First-principles data

α-Ga<sub>2</sub>O<sub>3</sub> (space group R-3c), +2% uniaxial strain along [0001]
functional: DFT (LDA)
mean electron mass: 0.23 m_e
measured: Ga2O3 (alpha (corundum, rhombohedral), R-3c): electron mass = 0.316 m_e (film, along c, infrared ellipsometry)

Ag2InScF6 (space group Fm-3m)
functional: vdW-DF-C09
mean electron mass: 0.23 m_e

Sr2HfTiO6 (space group P4mm)
functional: DFT-PBE
remark: doubtful
mean electron mass: 0.71 m_e

AlB5P6 (space group Cm), +1.6% uniaxial strain along [100]
functional: PBE+D3(BJ)
mean electron mass: 0.34 m_e

trigonal MgCdTe<sub>2</sub> (space group P3m1), at 2 GPa
functional: GLLB-SC
mean electron mass: 0.15 m_e

cubic CdZn<sub>3</sub>Te<sub>4</sub> (space group P-43m)
functional: DFT (LDA)
mean electron mass: 0.07 m_e

cubic BaTiO3 (space group Pm-3m)
functional: DFT (LDA)
mean electron mass: 0.57 m_e
measured: BaTiO3 (phase not stated): electron mass = 10 m_e (smallest effective mass, slightly oxygen-deficient)

rhombohedral MgAl<sub>2</sub>HfO<sub>6</sub> (space group R32)
functional: DFT (LDA)
mean electron mass: 0.50 m_e